Calculated properties

rhombohedral PbSnSb2 (R3m) by PET-MAD-S 1.6 (machine-learned potential) -> volume 31.8 Å³/atom
monoclinic Tl3AsSe2S (Cm) by GGA-PBEsol -> volume 26.9 Å³/atom
orthorhombic Ir3RuRh6Ni2Al12 (Fmm2) by r²SCAN -> volume 13.0 Å³/atom
orthorhombic FeOCl (Pmmn) by optB88-vdW (remark: not the ground state) -> volume 16.3 Å³/atom; vs measured: volume 16.47 Å³/atom (diffraction)
Al4AsP3 (Cm) by GGA-PBEsol -> volume 21.0 Å³/atom
orthorhombic Ta2MoCN2 (Amm2) by SevenNet-l3i5 (machine-learned potential) -> volume 11.5 Å³/atom
WSSe (Pm) by rev-vdW-DF2 -> volume 19.3 Å³/atom
3R-WS2 (R3m) by DFT-LDA -> volume 17.2 Å³/atom; vs measured: volume 17.74 Å³/atom (diffraction)
tetragonal CaNi2Ge2 (I4/mmm) by PET-OMat-S (machine-learned potential) -> volume 16.8 Å³/atom
monoclinic ordered Sn0.5Ge0.25Si0.25O2 (C2) by MACE-MPA-0 (machine-learned potential) -> volume 18.2 Å³/atom
trigonal Fe3Co3NiPd2 (P31m) by EAM (force field) -> volume 12.2 Å³/atom
L12-ordered Fe3Pt by GGA-PBEsol -> volume 12.4 Å³/atom; vs measured: volume 12.97 Å³/atom (diffraction)
CrNbO4 (I41md) by MACE-MPA-0 (machine-learned potential) -> volume 11.4 Å³/atom
GeSnO4 (Cmmm) by r²SCAN -> volume 10.7 Å³/atom
monoclinic Sc3InAl2N6 (Cm) by MACE-MPA-0 (machine-learned potential) -> volume 10.7 Å³/atom
cubic ordered ZnTe0.25S0.75 (P-43m) by GGA-PBE -> volume 22.3 Å³/atom